DFT results

| formula | space group | method | volume [Å³/atom] | lab value |
|---|---|---|---|---|
| monoclinic Cs4 Fe1 O5 Rb2 Zn1 | Cm, monoclinic | r2SCAN+U | 24.3 | - |
| C10H8B2N4F4 | C2/m | r2SCAN+rVV10 | 9.4 | volume = 10.12 Å³/atom (293 K, diffraction) |
| triclinic C₁₃H₄BF₁₀NO₂S | P-1, triclinic | r2SCAN+rVV10 | 11.0 | - |
| SmRuGe | Pnma | r2SCAN | 19.3 | volume = 19.11 Å³/atom (diffraction) |
| PuH2CP2O6 | C2/m | r2SCAN+U | 11.7 | volume = 12.05 Å³/atom (100 K, diffraction) |
| monoclinic Ca3 In1 Zn3 | C2/m, monoclinic | r2SCAN | 25.4 | - |
| tetragonal Fe2 Ge2 Th1 | I4/mmm, tetragonal | r2SCAN | 17.6 | - |
| ZnH2Cl2 | P42/mmc | r2SCAN+rVV10 | 18.1 | - |
| cubic Al1 Co1 Mn1 Ta1 | F-43m, cubic | r2SCAN | 12.8 | - |
| Ba2In2As2P | C2/m | r2SCAN+rVV10 | 30.6 | - |
| KGdMgS3 | P21/m | r2SCAN+rVV10 | 27.0 | - |
| orthorhombic C₄H₅N₃ | Cmc2₁, orthorhombic | r2SCAN+rVV10 | 9.3 | - |
| monoclinic Cu1 O6 Pt1 Sb1 | C2/c, monoclinic | r2SCAN+U | 11.3 | - |
| Ba3ZnPu2O9 | P-3m1 | r2SCAN+U | 15.4 | - |
| monoclinic Ir1 O6 Sn1 Sr2 | P2₁/c, monoclinic | r2SCAN | 12.8 | - |
| hexagonal C2 Ga1 Hf4 In1 | P-6m2, hexagonal | r2SCAN | 16.9 | - |
| monoclinic Cs2 F6 Rb1 Sm1 | P2₁/c, monoclinic | r2SCAN | 23.1 | - |
| orthorhombic Ca1 Pt2 Sr2 | Immm, orthorhombic | r2SCAN | 27.8 | - |
| EuTl3 | Pm-3m | r2SCAN | 28.5 | volume = 26.26 Å³/atom (diffraction) |
| rhombohedral Al3 Ca2 Ir1 | R-3m, rhombohedral | r2SCAN | 19.4 | - |
| orthorhombic Ag3 Pt13 | Amm2, orthorhombic | r2SCAN | 15.6 | - |
| monoclinic NH₄Gd(C₂O₄)₂·H₂O | P2/c, monoclinic | r2SCAN+rVV10 | 10.4 | - |
| monoclinic Nb1 Te8 Ti4 | C2/m, monoclinic | r2SCAN+rVV10 | 26.1 | - |
| cubic Cu6 F19 Sr4 | I23, cubic | r2SCAN | 12.7 | - |
| monoclinic Ca2 Ga3 Sr2 | C2/m, monoclinic | r2SCAN | 30.7 | - |
| triclinic Au3 Pd1 Zn8 | P1, triclinic | r2SCAN | 16.0 | - |
| La3CuSn2 | Pnma | r2SCAN | 30.4 | - |
| Fr5AgO2Te | P4/mmm | r2SCAN+rVV10 | 40.3 | - |
| triclinic Fe7 O18 Ti5 | P1, triclinic | r2SCAN+U | 10.5 | - |
| CuSiF6·4H2O | P21/c | r2SCAN+rVV10 | 8.4 | volume = 8.87 Å³/atom (296 K, diffraction) |
| orthorhombic Ag2 Ca5 Pt2 | Cmce, orthorhombic | r2SCAN | 25.9 | - |
| orthorhombic La3 Si2 Zn1 | Pnma, orthorhombic | r2SCAN | 26.6 | - |